DFT results

Ru<sub>2</sub>CoNiSi<sub>8</sub> (R3m, No. 160), 12 GPa by PBE => calculated E<sub>gap</sub> 0.00 eV
antimony selenide, nanosheet, cell parameters taken from Sb<sub>2</sub>S<sub>3</sub> by PBE0@PBE => calculated E<sub>gap</sub> 1.96 eV
ZrTaNb<sub>2</sub>N<sub>4</sub> (P-6m2, No. 187), +3% strain along [0001], no Poisson relaxation by r²SCAN+rVV10 => calculated E<sub>gap</sub> 0.00 eV
ScNbO4 (P-4m2) by GW (G₀W₀@PBE) => calculated E<sub>gap</sub> 2.92 eV [experiment: ScNbO4 (monoclinic wolframite-type, P2/c): band gap = 4.8 eV (powder, UV-vis diffuse reflectance)]